DFT results

tetragonal Ba$_{2}$CuO$_{2}$Se (#123) was studied in OFR2, where its volume per atom equals 19.5 Å3/atom.
cubic Mn-Pd-Pb compound MnPd$_{2}$Pb (#225) (+1.2% (001) biaxial strain) was studied in PET-OMat-S (machine-learned potential), where its volume per atom equals 17.6 Å3/atom.
Within N12, CaYPt4Ga2 (P-6m2) is found to have a volume per atom of 18.5 Å3/atom.
tetragonal At$_{2}$Hg (#137) was studied in PET-MAD-S 1.6+D3(BJ) (machine-learned potential), where its volume per atom equals 43.0 Å3/atom.
Within DFT (LDA), Al3SeS (P2/m) is found to have a volume per atom of 18.9 Å3/atom.
monoclinic lithium silver gold fluoride Li$_{3}$Ag$_{2}$AuF$_{6}$ (#12) was studied in DFT (r2SCAN), where its volume per atom equals 11.9 Å3/atom.
Within DFT (LDA), In4HfO8 (C2/m) is found to have a volume per atom of 14.4 Å3/atom.
Within r2SCAN+SOC, Ti2Ru3AgAl2 (P4/mmm) is found to have a volume per atom of 14.5 Å3/atom.
Within PET-OMAD-S (machine-learned potential), monoclinic CNNb$_{2}$Ta$_{2}$ (#6) is found to have a volume per atom of 13.5 Å3/atom.
Within PET-OMAD-S (machine-learned potential), marcasite iron ditelluride (#58) (pressure: 3 GPa) is found to have a volume per atom of 20.1 Å3/atom. Measurements on FeTe2 (Pnnm) at ambient pressure find a volume of 21.44 Å³/atom (diffraction).
Within MS-PBEl, L12 GeNi$_{3}$ (#221) (-1.5% (111) biaxial strain) is found to have a volume per atom of 10.8 Å3/atom.
trigonal Hg$_{2}$MgSSe$_{2}$ (#156) was studied in DFT (r2SCAN), where its volume per atom equals 21.9 Å3/atom.
cubic Ti-Ni compound TiNi$_{2}$ (#227) was studied in PET-OMat-S (machine-learned potential), where its volume per atom equals 12.5 Å3/atom.
Within DFT-PBEsol, tetragonal Ca-V-Pt-Sn compound CaVPt$_{2}$Sn (#119) is found to have a volume per atom of 19.6 Å3/atom.
Within revTPSS, Sr3ZnAl3Si2 (P-62m) is found to have a volume per atom of 22.6 Å3/atom.
Within MACE-MPA-0 (machine-learned potential), orthorhombic titanium vanadium molybdenum nitride Ti$_{2}$VMoN$_{2}$ (#44) is found to have a volume per atom of 11.9 Å3/atom.
orthorhombic Ni-Zn-Ga compound NiZnGa (#47) was studied in hybrid DFT (HSE06), where its volume per atom equals 15.0 Å3/atom.
Within DFT-PBEsol, tetragonal CSi$_{6}$Sn (#111) (+2.4% (001) biaxial strain) is found to have a volume per atom of 18.8 Å3/atom.
Within PET-OMAD-S (machine-learned potential), tetragonal tin mercury zinc sulfide SnHg$_{2}$ZnS$_{4}$ (#121) is found to have a volume per atom of 25.1 Å3/atom.
Within PET-OMat-S (machine-learned potential), tetragonal Zr-Ir-Zn compound ZrIr$_{2}$Zn (#123) (-1.5% (110) biaxial strain) is found to have a volume per atom of 15.5 Å3/atom.
GaN (R3m) (at 2.5 GPa) was studied in DFT-PBEsol, where its volume per atom equals 11.2 Å3/atom. Experiment gives GaN (P63mc) at ambient pressure a volume of 11.52 Å³/atom (diffraction).
Within r2SCAN+rVV10, orthorhombic Ru-Ir compound RuIr$_{5}$ (#65) is found to have a volume per atom of 14.0 Å3/atom.
Within DFT (r2SCAN), tetragonal V-Ni-Al-Ga compound VNi$_{2}$Al$_{2}$Ga (#139) is found to have a volume per atom of 12.5 Å3/atom.
LaPd2Au (R-3m) was studied in DFT (r2SCAN), where its volume per atom equals 21.3 Å3/atom.
Within rev-vdW-DF2, YPb2 (P21/m) is found to have a volume per atom of 29.5 Å3/atom. Measurements on YPb2 (Cmcm) find a volume of 27.77 Å³/atom (diffraction).
Within PET-OMat-S (machine-learned potential), trigonal CGe$_{2}$Si (#156) is found to have a volume per atom of 16.8 Å3/atom.
rhombohedral Be$_{2}$Hg$_{2}$Se$_{3}$Te (#160) was studied in sX-LDA, where its volume per atom equals 23.5 Å3/atom.
TiTaMoRu3 (P3m1) was studied in DFT (r2SCAN), where its volume per atom equals 15.0 Å3/atom.
Within PET-MAD-S 1.6 (machine-learned potential), trigonal As$_{3}$GaIn$_{5}$P$_{3}$ (#156) is found to have a volume per atom of 26.1 Å3/atom.
monoclinic yttrium indium nitride Y$_{2}$InN (#12) was studied in SOGGA, where its volume per atom equals 20.4 Å3/atom.
trigonal AlBiIn$_{2}$P$_{2}$ (#164) was studied in DFT-PBEsol, where its volume per atom equals 21.9 Å3/atom.
cubic V-Fe compound V$_{3}$Fe (#223) (-2.25% (001) biaxial strain) was studied in DFT-PBEsol, where its volume per atom equals 11.7 Å3/atom.